First-principles data

* Ru₂GeSi in P2₁, +1.5% strain applied along the [100] axis: HSEsol (remark: doubtful: the step to a band edge, which was taken from another method's bands, may not hold here) theoretical smallest direct gap 0.622 eV [experiment: unstrained RuSi0.5Ge0.5 (alloy, P213): band gap 0.2 eV (electrical transport)]
* HfSnS₄ in P3̄m1, pressure: 1 GPa: PBE0 theoretical smallest direct gap 3.236 eV
* WSSe in P-6m2: PBE theoretical smallest direct gap 0.354 eV [experiment: WSSe (alloy, P63/mmc): optical gap 1.77 eV (1 layer, micro-photoluminescence peak)]
* KLaTi₂O₆ in Pmm2: r²SCAN theoretical smallest direct gap 2.632 eV
* Li2HgSiTe4 in I-42m: PBE+D3 theoretical smallest direct gap 0.832 eV
* Al₈Se₅S₃ in P3m1: HSE06@PBE theoretical smallest direct gap 3.103 eV
* cubic caesium silver indium chloride, under biaxial strain of +1.5% in the (001) plane: PBE0@PBE theoretical smallest direct gap 2.926 eV
* TlCaLaMoO₆ in F4̄3m: LDA theoretical smallest direct gap 1.975 eV
* AgLaO₂ in P6₃/mmc: PBE+D3 theoretical smallest direct gap 2.847 eV
* TaVO5 in P2/m, at 10 GPa: r²SCAN0 theoretical smallest direct gap 3.193 eV
* CsPbSnI5 in Fmmm, -0.5% uniaxial strain along [010]: revPBE+D3(BJ) theoretical smallest direct gap 1.702 eV
* HgZn₅S₄Se₂ in Cm: HSE06@PBE theoretical smallest direct gap 1.835 eV
* Al₂SeS in P6̄m2, +1.6% (0001) biaxial strain, out-of-plane dimension fixed: PBEsol0 theoretical smallest direct gap 3.629 eV
* SnWO5 in Pmn21: r²SCAN theoretical smallest direct gap 1.510 eV
* Pb₂TiSnO₆ in P4/mmm: HSE06 theoretical smallest direct gap 3.333 eV
* PtS₂ (platinum(IV) sulfide) in P3̄m1, +3% strain applied along the [11̄00] axis: r²SCAN+rVV10 (remark: doubtful: it relaxed to a cell whose proportions differ from the given one's by over 8%) theoretical smallest direct gap 0.875 eV